First-principles data

| Crystal | Symmetry | Case | Functional | Average volume per atom [Å3/atom] | expt. |
|---|---|---|---|---|---|
| AgBi | No. 123 | - | vdW-DF2 | 28 | - |
| AlGaP2 | No. 160 | - | CHGNet 0.3.0 (machine-learned potential) | 21 | - |
| MgSn2O3 | P3m1 | - | CHGNet 0.3.0 (machine-learned potential) | 17 | - |
| F3Li2Na | No. 139 | -1% axial strain in the [001] direction | GGA-PBE | 10 | - |
| HfO4Ti | No. 166 | - | GGA-PBEsol | 10 | - |
| Cu2NiRu | No. 123 | at 6 GPa | MACE-MPA-0 (machine-learned potential) | 12 | - |
| cubic GeSe | - | - | TPSS | 22 | GeSe (Pnma): volume 22.57 Å³/atom (diffraction) |
| AlBN2 | No. 8 | (100)-plane biaxial strain: +1.6% | DFT-LDA | 9 | - |